Computed values

## F9Lu2Y [P-3m1, trigonal]
GGA-PBEsol results
stiffness matrix element C44: 23.07 GPa

## Ti8C5 [R-3m], -1.5% biaxial strain in the (0001) plane
DFT-LDA results
electronic DOS in a window of about ±0.4 eV centered on the Fermi energy: 0.514 states/eV per atom

## O6Si2Ti [C222, orthorhombic], -0.75% biaxial strain parallel to (001)
GGA-PBEsol results
length of lattice vector a: 5.117 angstrom
b-axis length: 9.363 angstrom
unit cell dimension c: 5.880 angstrom
ρ: 2.358 g/cc
mean nearest-neighbour (NN) spacing: 1.641 angstrom
shortest Ti nearest-neighbour distance: 1.799 angstrom

## AlAsO4 [I-4]
GGA-PBE results
volume: 17 A^3/atom
measured: AlAsO4 (P3121): volume = 13.68 Å³/atom (diffraction)

## GdPbZn [P63/mmc, hexagonal]
SevenNet-l3i5 (machine-learned potential) results
remark: doubtful: it relaxed to a cell whose proportions differ from the given one's by over 8%
bulk modulus: 52 GPa

## B2InN5Sc2 [Immm, orthorhombic]
PET-MAD-S 1.6 (machine-learned potential) results
volume: 10 A^3/atom

## MgO6PbSc2 [Imm2, orthorhombic]
r2SCAN meta-GGA results
ρ: 5.658 g/cc
mean nearest-neighbour (NN) spacing: 2.047 angstrom
length of lattice vector a: 5.680 angstrom
b-axis length: 8.220 angstrom
unit cell dimension c: 5.248 angstrom
Pb-site bond distance averaged over the first neighbor shell: 2.038 angstrom

## ordered CdS0.75Te0.25 [P3m1, trigonal]
r2SCAN meta-GGA results
lowest zone-center optical phonon frequency (negative if imaginary): 24.63 1/cm

## ordered Mg0.75Zn0.25O [C2/c, monoclinic]
MACE-MPA-0 (machine-learned potential) results
volume: 10 A^3/atom

## Al4Mo6Nb5Ta [C2, monoclinic], -2.4% biaxial strain parallel to (001)
SevenNet-l3i5 (machine-learned potential) results
strain-induced change in total energy: 22.54 meV per atom
average in-plane stress (tensile positive): -9.434 GPa

## ThY [Pm-3m, cubic]
GGA-PBEsol results
remark: doubtful: the cell is unstable against strain in DFT
stiffness matrix element C11: 34.24 GPa
stiffness matrix element C12: 61.55 GPa
stiffness matrix element C44: 42.78 GPa

## lithium chloride [P63mc, hexagonal]
GW (G0W0@PBE) results
computed energy band gap: 8.9 eV
measured: LiCl (Fm-3m): band gap = 9.5 eV (approximate, exciton absorption not clearly separated, optical absorption)

## copper gallium oxide [Cmc21, orthorhombic], +1.5% biaxial strain parallel to (001), zero out-of-plane strain
rev-vdW-DF2 results
remark: doubtful
electronic DOS in a window of about ±0.2 eV centered on the Fermi energy: 0.141 states/eV per atom

## tin tetrabromide [P21/c, monoclinic], 4 GPa
r2SCAN+D3(BJ) results
volume: 29 A^3/atom
measured: SnBr4 (P21/c) at ambient pressure: volume = 38.96 Å³/atom (diffraction)

## CCdSeZr [P3m1, trigonal], +2% uniaxial deformation along [0001]
DFT-LDA results
volume: 22 A^3/atom

## La2FeSiO6 [P-1]
PBE+U results
net spin moment: 0.0 μB/atom